Calculated properties

Compound, Symmetry, Case, Functional, Remark, Result, expt.
ScZn2Ga, P4/mmm, -, OFR2, -, formation energy -0.4 eV/atom, -
cubic Ag1 Au1 In1 Zn1, No. 216, -, HSE12, -, calculated band gap 0.0 eV, -
orthorhombic Cu2 Mg1 S2 Se2 Si1, No. 42, -, PBEsol, -, transverse speed of sound in a polycrystal 2.521 km/s; elastic Debye temperature 311.3 K, -
orthorhombic C1 Mo2 N3 Ta2, No. 25, -, HSE12s, -, density of states within about 0.2 eV of the Fermi level 0.321 states/eV per atom, -
orthorhombic Si1 Ta1 Zr1, No. 69, -, HISS, -, density of states within about 0.2 eV of the Fermi level 0.422 states/eV per atom, -
orthorhombic Ag1 In1 Ni1 Pd1, No. 47, -, HSE06, -, density of states within about 0.2 eV of the Fermi level 0.199 states/eV per atom, -
trigonal Ge3 Se1 Te2, No. 156, +1.2% isotropic strain within the (0001) plane, LDA, -, lowest optical phonon at the zone centre (negative if imaginary) 59.13 cm⁻¹, -
tetragonal Al4 As2 N1 P1, No. 111, +2% isotropic strain within the (001) plane, HSE06, -, calculated band gap 0.7 eV, -
monoclinic Al1 In1 O6 Y2, No. 8, -1% isotropic strain within the (100) plane, HSE06, without LO-TO splitting, highest zone-center phonon frequency 756 cm-1, -
AlSiCN, P3m1, -, PBEsol+D3(BJ), -, calculated band gap 3.2 eV, -
Si4C3Ge, P-43m, +1.5% biaxial strain in the (001) plane, PBEsol, -, volume 13 Å³/atom, -
tetragonal Cl4 Cs2 I2 Sn1, No. 139, -, LDA, -, formation energy -1.7 eV/atom, -
rhombohedral Si1 Y2, No. 166, -, HSE06, -, lowest optical phonon at the zone centre (negative if imaginary) 132.9 cm⁻¹, -
orthorhombic Ga1 Hf3 Rh6 Zn2, No. 71, -, PBEsol, -, volume 15 Å³/atom, -
rhombohedral Bi1 Lu2 O6 Sb1, No. 146, +0.5% isotropic strain within the (0001) plane, r2SCAN, doubtful, "energy relative to the unstrained cell 0.279 meV/atom; mean in-plane stress, positive in tension 0.789 GPa", -
tetragonal Ru2 Si2 Sr1 Y1, No. 99, -, PBEsol, -, "elastic constant C33 45.18 GPa; elastic constant C44 33.90 GPa; Drude plasma energy (mean over directions) 2.760 eV; Drude plasma energy (in the basal plane) 2.559 eV; Drude plasma energy (along c) 3.124 eV; resistivity times mean free path, ρλ (mean over directions) 20.02 10⁻¹⁶ Ω m²", -
trigonal K2 S3 Se1 Ta2, No. 156, -, PBEsol, -, hole mass (harmonic mean over directions) 0.464 m_e; shear modulus (Hill average) 50.38 GPa; Young's modulus (Hill average) 124.2 GPa; elastic constant C11 150.0 GPa; elastic constant C12 47.55 GPa, -
monoclinic Ca1 O6 Sr5, No. 12, -, Hartree-Fock, -, calculated smallest direct gap 13.09 eV, -
TiZnBi, I4/mmm, +3.6% shear strain between [110] and [001], LDA, -, density of states within about 0.2 eV of the Fermi level 0.689 states/eV per atom, -
beta-TaNO, P21/c, -, PET-OMAD-S (machine-learned potential), -, shear modulus (Hill average) 131.5 GPa; Young's modulus (Hill average) 340.9 GPa; Poisson's ratio (Hill average) 0.297; longitudinal speed of sound in a polycrystal 6.419 km/s; transverse speed of sound in a polycrystal 3.451 km/s; elastic Debye temperature 522.6 K, -
B2AsN, P-4m2, +1.5% biaxial strain in the (001) plane, HSE06, -, strain normal to the (001) plane -0.674 %, -
hexagonal As1 Zr1, No. 194, initial structure: NiAs type, PBEsol, -, resistivity from phonons at 300 K (in the basal plane) 45.37 μΩ cm; resistivity from phonons at 300 K (along c) 26.36 μΩ cm; electron-phonon coupling constant λ 0.405; electrons' mean free path at 300 K 4.486 nm, -
tetragonal As1 Au1 Cu2 Te4, No. 121, -, PET-OMat-S (machine-learned potential), -, lowest optical phonon at the zone centre (negative if imaginary) 37.40 cm⁻¹, -
orthorhombic Pb3 S2 Se2 Sn1, No. 65, external pressure of 4 GPa, optPBE-vdW, -, calculated band gap 0.0 eV, -
tetragonal Mo2 Zr5, No. 139, -, PET-OMAD-S (machine-learned potential), -, bulk modulus 99 GPa, -
triclinic Br3 Cl2 I1 Li6, No. 1, -, PBEsol+D3, -, mean electron effective mass 0.40 m_e, -
tetragonal B1 Li2 N2 Na1, No. 139, -, HSEsol, -, calculated smallest direct gap 3.747 eV, -
tetragonal Au3 Fe1, No. 139, -, PBEsol, -, density of states within about 0.2 eV of the Fermi level 0.806 states/eV per atom; mean Fermi velocity 3.477 10⁵ m/s; spin polarisation near the Fermi level -63.87 %; shear modulus (Hill average) 32.25 GPa; Young's modulus (Hill average) 91.06 GPa; elastic constant C11 194.8 GPa, -
orthorhombic B5 N4 Sb1, No. 44, -, PBEsol, -, calculated band gap 0.0 eV, -
tetragonal B2 Mg1 Rh2, No. 139, -, LDA, -, calculated band gap 0.0 eV, -
tetragonal Cd1 S1, No. 136, -1.2% [110] uniaxial strain, DD-r²SCANH+SOC, -, calculated band gap 2.8 eV, "unstrained Cd1 S1 (wurtzite, P63mc): band gap = 2.5 eV (bulk)"
ZnAl2O4 spinel, Fd-3m, -, PET-MAD-S 1.6 (machine-learned potential), -, volume 9 Å³/atom, volume = 9.44 Å³/atom (diffraction)